Simulation summary

CdHgSe2 (P1), neutral Se vacancy (site 6 of 6), 24-atom cell
functional: PBEsol0
theoretical largest E_g near the Fermi energy: 1.763 eV
theoretical HOMO-LUMO energy gap ΔE_HL: 1.763 eV

MgHf2O5 (Cmcm, No. 63), (001) surface, film 10.5 angstroms in thickness
functional: MACE-MPA-0+D3(BJ) (machine-learned potential)
surface energy γ: 1.90 J m-2

BiSbTe3 (P2_1/m, No. 11)
functional: PBE+D3(BJ)
formation energy from the elements: -0.18 eV/atom

Li2IrGa (F-43m), (110) surface, 4.2 Å film
functional: r²SCAN
average DOS within approximately ±0.2 eV of the Fermi level: 0.378 states/eV per atom

NbS2 (P63/mmc), Bi substituting for Nb, 1 in 8
functional: PBE+D3(BJ)
ΔE_sub: 4.58 eV

beta-MnO2 (P4_2/mnm, No. 136), (100) surface, film 4.5 angstroms in thickness
functional: PBEsol
remark: not the ground state
ionization potential (IP): 6.66 eV

Al5GaN6 (P31m), (10-10) surface, 9.4 Å film
functional: LDA
remark: doubtful: it includes the strain energy of another functional's geometry
surface energy γ: 2.72 J m-2

WSeS (C2/m), neutral Se interstitial, 24-atom cell
functional: HSE06@PBE
theoretical largest E_g near the Fermi energy: 1.108 eV
theoretical HOMO-LUMO energy gap ΔE_HL: 1.108 eV
experiment: WSeS (P3m1): optical gap 1.89 eV (film, 1 layer, 4 K, reflectance contrast and photoluminescence)

Ru2GaP (P2_1, No. 4), (100) surface, film 9.5 angstroms in thickness
functional: r²SCAN
work function: 4.63 eV

Ta5Nb (P2/m), (100) surface, 5.7 Å film
functional: r²SCAN+D3(BJ)-ATM
work function: 3.63 eV

InSb, (110) surface, film 6.9 angstroms in thickness
functional: LDA
ionization potential (IP): 4.77 eV
experiment: ionisation energy 4.77 eV (single crystal, (110) face, 300 K, p-type, 5e14 cm-3, photoelectric emission)

Cu2InAlSe4 (I-4, No. 82), V_Cu^{0} center (site 2 of 2), relative to the pure elements, supercell of 32 atoms
functional: LDA
remark: doubtful: it includes the strain energy of another functional's geometry
defect formation energy: 0.72 eV